DFT-r2SCAN gives HgLi2SiSe4 [I-42m] a calculated smallest direct gap of 1.748 eV.

DFT-HSE06 predicts that RbC [Immm] has a calculated smallest direct gap of 4.471 eV.

PBE0 gives Li2ClI [I-42d] (-3% biaxial strain in the (001) plane) a calculated smallest direct gap of 6.312 eV.

DFT-PBEsol predicts that AlInP2 [P-4m2] (biaxially strained by +1.5% in the (100) plane) has a calculated smallest direct gap of 1.207 eV. In experiments on Al0.5In0.5P (alloy, F-43m), the smallest direct gap is 2.69 eV (film, 5 K).